## FePt3Ni12 (I4/mmm), V(Pt)^× defect (site 1 of 2), 32 atoms per supercell, pure elements as reference
r²SCAN results
defect formation enthalpy ΔH_f: 2.6 eV

## Ca5RhPd4 (P4/mmm), (110) surface plane, slab thickness = 9.9 Å
rev-vdW-DF2 results
remark: doubtful: it includes the strain energy of another functional's geometry
γ_surf: 1.0 J m⁻²

## SrIrIn2Ga2 (Pmma)
BEEF-vdW results
density of states N(E) averaged over approximately E_F ± 0.4 eV: 0.295 states/eV per atom

## Pb6Se5Te (C2/m)
HSE06 results
theoretical E_g (direct): 0.881 eV

## K2TaNbO6 (Cm), Hf(Ta) defect, 1/4 substitution
r²SCAN results
lattice parameter a: 5.712 Å
b-axis lattice constant: 5.701 Å
unit-cell parameter c: 8.008 Å
average distance from the dopant site to its 6 nearest neighbors: 2.080 Å
per-atom volume change ΔV/V_0: 1.464 %

## NbMoSi (P-62m), (10-10) surface, 6.0 Å film
TASK results
density of states N(E) averaged over approximately E_F ± 0.2 eV: 0.538 states/eV per atom

## HfZr2TiO8 (Imm2), (010) surface plane, slab thickness = 10.1 Å
PBEsol results
remark: doubtful: a label or description may not fit the structure that was computed
γ_surf: 1.1 J m⁻²

## tungsten diarsenide (C2/m), Pt(W) defect, 5% Pt substitution
mBEEF results
density of states N(E) averaged over approximately E_F ± 0.4 eV: 0.386 states/eV per atom

## Ta2WCo5 (Pmmm)
MS-B86bl results
density of states N(E) averaged over approximately E_F ± 0.4 eV: 0.877 states/eV per atom

## SrCaPdGa (C2), In(Ga) defect, 1/7 substitution
MS-PBEl results
density of states N(E) averaged over approximately E_F ± 0.4 eV: 0.608 states/eV per atom

## γ-MoC (P-6m2), Zr substituting for Mo, 1 in 18
MACE-MPA-0 (machine-learned potential) results
substitution energy: -0.2 eV

## W3MoSe5Te3 (P1), V(W)^× defect (next to 3 Se and 3 Te), 24 atoms per supercell, pure elements as reference
LDA results
remark: doubtful: it includes the strain energy of another functional's geometry
defect formation enthalpy ΔH_f: 3.3 eV

## Sr2La4Sn3O2 (I4/mmm)
MACE-MPA-0 (machine-learned potential) results
formation energy from the elements: -1.6 eV per atom

## Sr2Mg2GaSn (Pmc21)
PBEsol results
density of states N(E) averaged over approximately E_F ± 0.4 eV: 0.497 states/eV per atom
energy of mixing ΔE_mix (reference states: SrMgSn and SrMgGa, both in space group Pnma): 6.960 meV/atom

## Ti4In (Immm), (010) surface plane, slab thickness = 3.9 Å
LDA results
E_vac − E_F: 3.3 eV

## anti-CdCl2-type Cs2O (R-3m)
PBEsol results
atomic volume: 34 Å^3/atom
measured: volume = 33.10 Å³/atom (diffraction)

## Ag3SbTe4 (Pmn21), Si(Sb) defect, 1/4 substitution
PBEsol results
substitution energy: -0.5 eV

## Zr3In2Al (P4/mmm)
PBEsol results
atomic volume: 20 Å^3/atom

## InNiBi (F-43m)
r²SCAN results
lattice parameter a: 6.385 Å
calculated density: 9.761 g cm⁻³
mean NN distance: 2.765 Å
shortest interatomic contact: 2.765 Å

## WMo3S6Te2 (Pm), neutral Mo vacancy (site 3 of 3), 24-atom cell, from the pure elements
HSE06 results
remark: doubtful: it includes the strain energy of another functional's geometry
defect formation enthalpy ΔH_f: 5.6 eV

## Zn5HgSe6 (P1)
LDA results
remark: doubtful: it includes the strain energy of another functional's geometry
energy of mixing ΔE_mix (reference states: HgSe and ZnSe, both in space group P3221): 12.42 meV/atom

## Ba2Si (Pnma)
r²SCAN results
lattice parameter a: 8.465 Å
b-axis lattice constant: 5.412 Å
unit-cell parameter c: 10.12 Å
calculated density: 4.338 g cm⁻³
mean NN distance: 3.337 Å
shortest interatomic contact: 3.323 Å
measured: a = 8.43, b = 5.4, c = 9.88 Å (diffraction, on the paper's own axes)

## AuCuIn4 (P4/mmm)
PBEsol results
atomic volume: 22 Å^3/atom

## MgScHf, film, in (100) orientation,, approximately 8 Å thick, with In on the outermost Mg sites
r²SCAN results
density of states N(E) averaged over approximately E_F ± 0.2 eV: 1.063 states/eV per atom

## Ta8Mo (I4/mmm), H(i)^× defect, 27 atoms per supercell, pure elements as reference
OFR2 results
remark: doubtful: it includes the strain energy of another functional's geometry
defect formation enthalpy ΔH_f: -0.5 eV

## Y5Ag (P4/mmm), (110) surface plane, slab thickness = 10.0 Å
HSE06 results
E_vac − E_F: 2.8 eV

## AuCu2Sn4 (R-3m), (0001) surface plane, slab thickness = 8.9 Å
r²SCAN results
mean NN distance: 2.680 Å
geometric slab thickness excluding atomic radii: 7.267 Å
shortest interatomic contact: 2.630 Å

## TaIr3Al2 (P4/mmm), In substituting for Al, 1 in 8
r²SCAN results
lattice parameter a: 2.931 Å
unit-cell parameter c: 10.12 Å
average distance from the dopant site to its 8 nearest neighbors: 2.671 Å
per-atom volume change ΔV/V_0: 2.160 %

## GaAl5As3Sb3 (Pm)
DSH results
theoretical width of the largest electronic gap close to E_F: 1.541 eV
theoretical HOMO-LUMO gap: 1.541 eV

## NbAsSe5, Ta substituting for Nb in a sheet, 1 in 4
HSE06 results
density of states N(E) averaged over approximately E_F ± 0.4 eV: 0.287 states/eV per atom

## Pd4Ag2Cu3 (C2/m), H(i)^× defect, 36 atoms per supercell, pure elements as reference
rev-vdW-DF2 results
remark: doubtful: it includes the strain energy of another functional's geometry
defect formation enthalpy ΔH_f: 0.0 eV

## CaNi4O8 (R-3m), Si(O) defect (site 1 of 2), 1/16 substitution
MGGAC results
remark: doubtful: the moment doesn't fit the electron count, so bands are partly filled on this k-mesh
net spin magnetic moment per cell: 8.801 μB
highest spin magnetic moment among all atomic sites: 1.690 μB